Computed values

PBE gives RbHInBP2O9 in P-1 a calculated density of 3.564 g cm⁻³, a mean nearest-neighbour distance of 1.579 Å, a lattice parameter a of 5.413 Å, a b lattice parameter of 8.521 Å, a unit cell dimension c of 8.588 Å and an avg. distance from Rb to its 10 NNs of 3.087 Å. Experiment gives it a = 5.316, b = 8.321, c = 8.484 Å (295 K, X-ray diffraction, on the paper's own axes). PBE predicts that the (001) surface of HfZr2N3 in Immm (9.6 Å film) has a calculated VBM–CBM gap of 0.00 eV. SevenNet-0 (machine-learned potential) predicts that a (010)-oriented surface of HfSn3O8 in Cmmm (10.3 Å film) has a surface energy of 1.10 J m⁻². PBE gives a (11-20)-oriented surface of In4GaP5 in R3m (4.1 Å film) an EA of 3.60 eV. LDA gives a (100)-oriented surface of Hf2Ta3 in C2/m (13.8 Å film) a surface energy of 2.13 J m⁻². LDA gives an atomically thin sheet of ZnSn3O4 in I4mm (3 layers) (remark: doubtful) an EA of 3.69 eV. PBEsol predicts that a (010)-oriented surface of PdNiGeSi in Pmn2_1 (10.9 Å film) has a WF of 4.65 eV. PBE+D3(BJ) predicts that an atomically thin sheet of In2GaSe4 in P3m1 (2 layers) (remark: doubtful) has a WF of 4.14 eV. PBEsol predicts that a (001)-oriented surface of Ta2CrSi6 in C222 (19.4 Å film) (remark: doubtful) has a D(E) averaged from about 0.2 eV below to about 0.2 eV above EF of 0.519 states/eV per atom. RPBE predicts that a (100)-oriented surface of HfTiO4 (hafnium titanate) in C2/m (15.1 Å film) has an E_vac − E_VBM of 5.60 eV. r2SCAN+D3(BJ) gives a neutral missing Mo atom (VMo) in TaMoS2Se2 in P-6m2 (24-atom cell) a D(E) averaged from about 0.4 eV below to about 0.4 eV above EF of 0.637 states/eV per atom. PBE+D3(BJ) gives an atomically thin sheet of InGaSe2 in Cm (1 layer) a formation energy from the elements of -0.43 eV atom⁻¹. PET-OMat-S (machine-learned potential) predicts that a neutral missing Cu atom (VCu) (site 3 of 3) in AgCu7O4 in R-3m (24-atom cell, from the pure elements) has a ΔEf of 0.50 eV. PBE gives a (100)-oriented surface of NbW3C4 in Imm2 (4.4 Å film) a surface energy of 3.39 J m⁻². LDA predicts that the (001) surface of rock-salt VC in Fm-3m (6.2 Å film) (remark: doubtful: it includes the strain energy of another functional's geometry) has a surface energy of 1.83 J m⁻². When VC (Fm-3m) is measured, the mean surface energy is 1.35 J/m². HSE06@PBE predicts that the (010) surface of Ta2O5 in Pmmn (19.5 Å film) has a calculated VBM–CBM gap of 2.91 eV. Measurements on bulk Ta2O5 (phase not stated) find a band gap of 3.9 eV. MACE-MPA-0 (machine-learned potential) predicts that a neutral missing O atom (VO) (site 2 of 8) in Zn2InAl3O8 in Cm (28-atom cell, from the pure elements) has a ΔEf of 5.39 eV. PBE+D3(BJ) predicts that an atomically thin sheet of In2Te3 (indium(III) telluride) in R-3m (1 layer) has a formation energy from the elements of -0.15 eV atom⁻¹. LDA gives HfNbO4 in P21/c (remark: doubtful: it includes the strain energy of another functional's geometry) a formation energy from the elements of -3.30 eV atom⁻¹. PBE+D3(BJ) gives a sheet of HfZr2TaS8 in P2 (2 layers) a cleaving energy of 0.47 J m⁻². SCAN predicts that a B-for-C substitution (BC) (site 3 of 7) in TiSi6C7 in R3m (4.76% B) has a M_tot per cell of 1 μ_B and a largest atomic spin magnetic moment of 0.339 μ_B. HSE06 gives tetragonal strontium hafnate in I4/mcm a calculated VBM–CBM gap of 5.68 eV. In the lab, SrHfO3 (cubic perovskite, Pm-3m) shows a band gap of 6.1 eV. PBEsol gives Zn substituting for Si (site 1 of 2) in Pt6TiSi2 in P3 (1 in 6) a lattice parameter a of 6.776 Å, a unit cell dimension c of 3.333 Å, an average distance from the dopant site to its 9 nearest neighbors of 2.663 Å and a relative change in mean atomic volume of -0.007 %. r²SCAN gives neutral H in an interstitial position (H(i)) in BaSr3F8 in Pm-3m (24-atom cell) a M_tot per cell of 1 μ_B and a largest atomic spin magnetic moment of 0.375 μ_B.